Computed values

Formula & Symmetry & System & Functional & Remark & Result & experiment \\
\hline
triclinic CuWO$_{4}$ & - & Cd on the W site, 1 out of 4 & HSE06 & not the ground state & calculated largest energy gap near the Fermi level 1.434 eV; calculated occupied-unoccupied gap 1.398 eV; net μ$_{spin}$ per cell 2 μ_B; maximum atom-resolved spin moment 1.038 μ_B & undoped CuWO4 (triclinic, wolframite-related, P-1): band gap = 2.3 eV (300 K, optical absorption) \\
NaC4N3 & P-1 & - & HSE06 & - & calculated largest energy gap near the Fermi level 4.949 eV; calculated occupied-unoccupied gap 4.949 eV & - \\